DFT results

Calculations on PbZrO3 (space group Amm2) (+0.8% biaxial strain in the (010) plane) with r²SCAN yield a volume of 14.8 Å³/atom. In the lab, unstrained PbZrO3 (Amm2) shows a volume of 14.36 Å³/atom (diffraction).
With PBEsol, we obtain for tetragonal NiRu (space group P4/mmm) an elastic Debye temperature of 501.6 K.
Calculations on monoclinic GeSi2N4 (space group Cc) with PBE+D3 yield a calculated smallest direct gap of 3.318 eV.
Calculations on PtNi2TeO6 (space group R3) with PBE (remark: without LO-TO splitting) yield a highest zone-center phonon frequency of 534 cm-1.
With r²SCAN, we obtain for fluorite titanium dioxide (space group Fm-3m) a hole mass (harmonic mean over directions) of 0.572 m_e. Experimentally, TiO2 (anatase, I41/amd) has a hole mass of 0.8 m_e.
With PBE, we obtain for trigonal GaAlN2 (space group P3m1) (-0.75% (11-20) biaxial strain) (remark: without LO-TO splitting) a highest zone-center phonon frequency of 696 cm-1.
Calculations on GaBAs2 (space group P-6m2) with rVV10 yield a density of states within about 0.2 eV of the Fermi level of 0.114 states/eV per atom.
Calculations on hexagonal niobium phosphide (space group P-6m2) (+0.75% (0001) biaxial strain) with PBE yield a volume of 16.3 Å³/atom.